Simulation summary

LDA+U predicts that trigonal TiLi2N2 in P-3m1 ([1-100] axis strained uniaxially by +2.4%) has an atomic volume of 8.6 Å³/atom.
r²SCAN+D3(BJ) gives CaRh2GaGe in I4mm an atomic volume of 17.7 Å³/atom.
MACE-MPA-0 (machine-learned potential) predicts that face-centered cubic Pd ([110] axis strained uniaxially by +3.6%) has an atomic volume of 15.7 Å³/atom. In experiments on unstrained Pd (Fm-3m), the volume is 14.75 Å³/atom (diffraction).
DFT-PBEsol gives NbPtCu4 in F-43m (+1.6% biaxial strain in the (110) plane) an atomic volume of 12.9 Å³/atom.
r²SCAN-L predicts that trigonal GaInN2 in P3m1 ([0001] axis strained uniaxially by -3%) has an atomic volume of 13.4 Å³/atom.
PET-OMAD-S (machine-learned potential) gives WAu5 in Cmmm an atomic volume of 16.7 Å³/atom.
DFT-HSE06 gives tetragonal Al5P2AsSb2 in I-4m2 an atomic volume of 24.3 Å³/atom.
DFT-HSE06 predicts that rhombohedral ZnFr4AsP in R3m has an atomic volume of 47.2 Å³/atom.
PET-OMat-S+D3(BJ) (machine-learned potential) gives trigonal Zn5CdSe6 in P3m1 an atomic volume of 23.6 Å³/atom.
GFN1-xTB (tight binding) predicts that cubic Ga4PAs3 in P-43m has an atomic volume of 23.6 Å³/atom.
DFT-r2SCAN gives BaSrCdP2 in Cmc21 an atomic volume of 28.7 Å³/atom.
SCAN+rVV10 predicts that VMoAs2 in P-3m1 has an atomic volume of 15.1 Å³/atom.